zinc blende InP (110) (F-43m, no. 216), 6.2 Å thick; HSE06@PBE; E_vac − E_VBM: 5.58 eV; vs expt.: ionisation energy = 5.85 eV ((110) face, photoemission)